Computed values

crystal & space group & case & experiment & method & remark & result \\
\hline
tetragonal Bi₄O₁₂Ti₃ & - & pressure: 2.5 GPa & Bi4O12Ti3 (phase not stated) at ambient pressure: band gap 3.1 eV & DFT (r2SCAN) & - & calculated VBM–CBM gap 2.11 eV \\
trigonal Ge₅S₅SnTe & No. 156 & - & - & HSE12s & - & calculated VBM–CBM gap 0.00 eV \\
monoclinic C₃HITe₃ & No. 14 & pressure: 4 GPa & - & mBEEF & - & calculated Eg (direct) 1.041 eV \\
tetragonal Co₂YZr & No. 123 & - & - & DFT-PBEsol & - & DOS near EF (about ±0.2 eV) 0.779 states/eV per atom; average vF 3.192 10⁵ m/s; spin polarisation of the electronic states near the Fermi level -6.69 %; maximum local spin moment 0.610 Bohr magnetons \\
tetragonal AlCoNi₂ & No. 123 & lattice fixed to that of CoNi₂Ga & - & hybrid DFT (HSE06) & - & calculated VBM–CBM gap 0.00 eV \\
CaPS3 & R-3 & - & - & PET-OMat-S+D3(BJ) (machine-learned potential) & - & C44 11.09 GPa; VRH Poisson's ratio 0.253 \\
β-acetonitrile (C2H3N) & Cmc21 & - & volume 10.74 Å³/atom (206 K, diffraction) & rVV10 & - & volume per atom 9.5 Å^3/atom \\
rhombohedral Al₃BIn₂N₆ & No. 146 & - & - & PET-OMat-S (machine-learned potential) & without LO-TO splitting & maximum zone-center phonon frequency (no LO-TO splitting) 1048 cm-1 \\
orthorhombic Ba₂Cd₄CuIr & No. 38 & - & - & SOGGA & - & DOS near EF (about ±0.2 eV) 0.541 states/eV per atom \\
tetragonal CaN₂Zr & No. 141 & - & - & HSE12s & - & calculated Eg (direct) 1.056 eV \\
Sr2Cu2Al & R-3m & - & - & DFT-PBEsol & - & DOS near EF (about ±0.2 eV) 0.674 states/eV per atom \\
orthorhombic ordered VTa₀.₅Nb₀.₅O₄ & No. 30 & pressure: 12 GPa & - & DFT (r2SCAN) & - & net spin moment 0.33 μB/atom \\
ZrPt2SSe5 & Cm & - & - & PET-OMAD-S+D3(BJ) (machine-learned potential) & doubtful: it relaxed to a cell whose proportions differ from the given one's by over 8% & frequency of the lowest Γ-point optical mode (negative values denote imaginary frequencies) 51.66 cm-1 \\
tetragonal Co₄RuSi₅ & No. 83 & - & - & SevenNet-l3i5 (machine-learned potential) & doubtful: it relaxed to a cell whose proportions differ from the given one's by over 8% & Hill shear modulus 29.12 GPa; Hill Young's modulus EH 82.69 GPa; C11 200.9 GPa; C12 147.0 GPa; C13 191.0 GPa; C33 225.2 GPa \\
monoclinic Al₂Cd₄Y₃ & No. 12 & - & - & HISS & - & DOS near EF (about ±0.2 eV) 0.519 states/eV per atom \\
tetragonal CdCu₄Ni & No. 123 & - & - & MACE-MPA-0 (machine-learned potential) & doubtful: it relaxed to a cell whose proportions differ from the given one's by over 8% & E_f 0.05 eV atom⁻¹ \\